Simulation summary

r2SCAN+rVV10 predicts that monoclinic (P21/c) Hf0.5Zr0.5O2 with Tb on 12.5% of the cation sites and compensating vacancies on 3.12% of the O sites (stress-free, one quasi-random Hf14Zr14Tb4O62 cell) (remark: not checked against measurements; 4f levels left out) has a calculated bandgap (counting any defect levels) of 4.08 eV. HSE06+D3(BJ)//r2SCAN+rVV10 gives a single Co adatom on bare MgO(100) (remark: the same calculation in r2SCAN+rVV10 missed its lab check on metal adatoms) a ΔE_ads from the free atom (negative = exothermic) of -1.253 eV. r2SCAN+rVV10 gives the etch step (*O)Si(CH3)3 + COF2(g) → (*O)SiF(CH3)2 + CH3(COF)(g) (COF2 replacing CH3) on α-cristobalite SiO2(101) with 2.4 OSiMe3 and 2.4 OH per nm² (1.63 nm² cell) a zero-point correction to the adsorption energy before reaction of 0.02 eV and a zero-point vibrational energy correction to the overall reaction energy, separated reactants to separated products of 0.02 eV. r²SCAN predicts that W in Im-3m (in shear on (112) along [-1-11], other stresses relaxed) has an interatomic distance of the W-W neighbours stretched most by the load at 17.5% strain in shear of 3.460 angstrom, an interatomic distance of the W-W neighbours stretched most by the load at 19.2% strain in shear of 3.492 angstrom and an interatomic distance of the W-W neighbours stretched most by the load at 21% strain in shear of 3.525 angstrom. r²SCAN gives an O atom (of a hydroxyl; neighbours Ga at 1.96 Å (which has 3 O), Ga at 2.17 Å (5 O), In at 2.22 Å (5 O); H at 1.002 Å; 1.0 Å from the defect) at an O vacancy holding two H (charge +2; as one H on metal and a hydroxyl; the missing O was bonded to 1 Ga and 2 Zn; nearest metals Ga at 1.8 Å, Zn at 2.5 Å, Zn at 2.8 Å, In at 3.1 Å and Ga at 3.7 Å) in InGaZnO4 in a low-density amorphous state at 4.75 g/cm³ (remark: such values missed their lab check; a learned potential made the glass) an oxygen-17 quadrupolar coupling C_Q of -3.78 MHz and an asymmetry η_Q of the quadrupole coupling tensor of 0.28. rev-vdW-DF2 predicts that N(CH3)2 adsorbed on Mo(321) (surface cell area 1.11 nm²) (remark: a forced packing, past saturation) has an adsorbate formation energy, averaged over all adsorbates at 7.2/nm², with respect to CH4(g), NH3(g) and H2(g) of 1.53 eV and an adsorbate formation energy, averaged over all adsorbates at 8.1/nm², with respect to CH4(g), NH3(g) and H2(g) of 2.07 eV. HSE06-D3//r2SCAN+rVV10 predicts that N2H4 adsorbed on Si0.5Ge0.5(100)-(2×1), with one Cl on each dimer atom (coverage 0.82 per nm², intact) (remark: not checked against measurements; one random arrangement of the alloy) has an energy of adsorption, negative when adsorption is favorable of -0.64 eV. PBEsol predicts that the NiAl(1 1 0) surface in Pm-3m, No. 221 (reconstruction not included) (remark: not checked against measurements) has a work function Φ of 4.83 eV. Measurements on it find a work function of 4.8 eV (single crystal, (110) face). HSE06 predicts that interstitial H near the interface of Si0.5Ge0.5 strained to Si(001) (1.4 Å into Si0.5Ge0.5 from interface 1, bonded to 1 Ge + 1 Si at charge +1 and to 1 Si at charge -1) (remark: one site in one model) has a total spin moment in charge state 0 of 1 μB, a d(H–Si), shortest bond of the H atom, q = 0 of 1.577 angstrom, a partial charge of the hydrogen atom from intrinsic atomic orbitals, charge state 0 of -0.10 e and a largest Hirshfeld atomic magnetic moment, on Ge, in charge state 0 of 0.18 μB. PBEsol ΔSCF on HSE06 geometries gives an O atom (bonded to 1 H at 0.97 Å, 1 Ga at 2.04 Å and 1 Hf at 2.27 Å; bonded to the added H; 0.4 Å into the amorphous InGaZnO4 from the interface) at interstitial H (charge +1; 0.5 Å into the amorphous HfO2 from the interface) in a stack of amorphous HfO2/amorphous InGaZnO4 heterostructure (remark: atoms' shifts narrowly missed their lab check; one small model of the interface) an O 1s core-level shift relative to the same atom in the defect-free structure of 2.25 eV, an initial-state contribution to the O 1s core-level shift relative to the same atom without the defect of 1.52 eV and a final-state contribution to the O 1s core-level shift relative to the same atom without the defect of 0.73 eV. rev-vdW-DF2//r2SCAN+rVV10 predicts that a full inhibitor layer of diethyl disulfide (bound by Et2S2 → 2 C2H5S*) on clean TiN(100) (surface cell area 1.78 nm², 2.8 molecules nm⁻²) (remark: r2SCAN+rVV10 missed its lab check on layers' densities and losses; its electronic state is in doubt) has a mean reaction energy per molecule of -2.41 eV and a reaction energy for returning the most weakly bound molecule to the layer of -2.14 eV. r2SCAN ΔSCF on r2SCAN+rVV10 geometries predicts that a surface N atom (bonded to 2 H and 2 Si; donating 2 H bonds to N; 1.4 Å below the adsorbate-free surface's top heavy atom) beside the adsorbed product of the step N-MoF5* + NH3 → N-MoF4(NH2)* + HF (earlier: MoF6 binds at N-H and loses F as HF) on (0001)-oriented β-Si3N4 with surface concentrations of 6.0 × 10¹⁴ NH2/cm² and 6.0 × 10¹⁴ NH/cm² (θ = 0.67 nm⁻²) (remark: its lab check passed, but had no case like this; the product may have lower forms) has a N 1s core-electron binding energy (CEBE) from the adsorbate-free substrate's vacuum level on a scale anchored to one measured line of 403.17 eV, a N 1s BE shift from the substrate signal of 2.75 eV, a N 1s CLS in the initial-state approximation, relative to the substrate peak of 2.22 eV and a final-state (screening) contribution to the N 1s binding energy shift from the substrate line of 0.53 eV. rev-vdW-DF2//r2SCAN+rVV10 predicts that the etch reaction NiCl2(s) + PF3(g) → NiCl2(PF3)(g) of bulk NiCl2 in R-3m (remark: only r2SCAN+rVV10 has a lab check's verdict; another spin state is close in energy; its electronic state is in doubt) has an overall energy of reaction per atom etched of 1.40 eV. one-shot HSE06 on r2SCAN+rVV10 orbitals and geometries gives a free-standing HfO2 slab (parent phase: polar orthorhombic Pca21, orientation: (001), cation layers: 6) (polar axis along c, 1×2 supercell (52 Å²) with 2 OH⁻ adsorbed on the positive surface and 2 H⁺ on the negative surface, 2 La substituting for Hf and 1 oxygen vacancy, dopants in the outermost cation layer of the positive polar surface) (remark: the same calculation in r2SCAN+rVV10 missed its lab check; the doped film is only metastable with the dopants in the middle) an E_seg(La) relative to mid-slab sites (negative if the segregated site is preferred) of -0.892 eV per La. ωB97M-V//ωB97X-D3(BJ) predicts that the gas-phase ion-pair formation e⁻ + MoO2Cl2(py) → MoO2Cl(py)⁺ + Cl⁻ + e⁻ (py: pyridine) (remark: not checked against measurements) has a minimum energy thermochemically required for the reaction at 0 K of 6.60 eV. r2SCAN-D4//ωB97X-D3(BJ) gives the appearance of H⁺ from gaseous CH2(SiH3)2 under electron impact (co-products: SiH3CH2SiH2 + 2 e⁻) (parent molecule: 1,3-disilapropane) (remark: not checked against measurements) a minimum energy thermochemically required for the reaction at 0 K of 17.31 eV. rev-vdW-DF2//r2SCAN+rVV10 gives the reaction S-H* + Hf(NMe2)4 → S-Hf(NMe2)3* + HNMe2 (first ligand exchange) on zinc-blende ZnS(110), with one H2S for each top Zn, a third of them split into SH and H (1.22 nm² surface cell) (remark: r2SCAN+rVV10 missed its lab check on barriers; no saddle was found; the barrier from the intact adsorbed state is unknown; the reference surface relaxed to a lower form) an overall energy barrier including desorption (largest rise from any state to a later one) of 0.51 eV. PBE0-D3(BJ)//ωB97X-D3(BJ) gives gaseous Mo(O)Et⁺ (singlet, rearranged, cation of: ethyloxomolybdenum) (remark: a ground state's spin is unsure) an E(triplet) − E(singlet) of -0.12 eV. PBE0-D3(BJ) gives gaseous Pt(dmae)2 (dmae: 2-dimethylaminoethoxo) a central-atom-to-ligand Pt-O distance of 2.004 angstrom, a central-atom-to-ligand Pt-N distance of 2.047 angstrom, an IAO charge on the central Pt of 0.67 e and a net Bader charge on the Pt center of 0.77 e. PBE0-D3(BJ)//ωB97X-D3(BJ) gives the gas-phase ion-pair formation e⁻ + SnCl2(SMe2) → SnCl(SMe2)⁺ + Cl⁻ + e⁻ (remark: not checked against measurements) a minimum energy thermochemically required for the reaction at 0 K of 6.66 eV. RPBE//rev-vdW-DF2 gives cyclo[CH2CH2CH2CHCHCH] adsorbed on Al-terminated Al3Ti(110) (remark: the same calculation in rev-vdW-DF2 missed its lab check) a reaction energy of formation from gaseous CH4 and gaseous H2 of 6.62 eV. HSE06 on r2SCAN+rVV10 geometries gives polar orthorhombic (Pca21) Hf0.5Zr0.5O2 with Mg on 3.12% of the cation sites and compensating vacancies on 1.56% of the O sites ((111) film at -3% biaxial strain, one quasi-random Zr16Hf15MgO63 cell, uniform polarization reversal through the tetragonal structure) (remark: the tetragonal structure is no minimum here, so the path may pass by others) a calculated bandgap (at the transition state) of 5.35 eV. one-shot HSE06 on r2SCAN+rVV10 orbitals and geometries predicts that a freestanding (111)-oriented film of cubic HfO2 (P-43m, 5 cation layers thick) (HF adsorbed on both faces, 1 per 44 Å² on each) (remark: not checked against measurements) has a parent bulk phase energy with the monoclinic (P21/c) bulk set to zero of 184.8 meV per cation. PBE0-D3(BJ)/SMD//B3LYP-D4 gives the wet-etch step in which aqueous OH⁻ and N(CH3)4⁺ together break the Ge-Si bond of the SiGe model GeH2(SiH3)-SiH3 (microsolvated by 3 additional H2O, c(preassociated etchant) = 1 mol/L, direct path without an adduct) (remark: this method missed its lab check; ωB97M-V's barriers for Ge and SiGe are far above those from measured etch rates) an overall free-energy barrier ΔG‡ (25 °C, largest climb from the reactants or any earlier minimum) of 112.7 kJ/mol and a log10 k (Eyring, per bond, k in s⁻¹, 25 °C, 1 M preassociated etchant) of -6.9.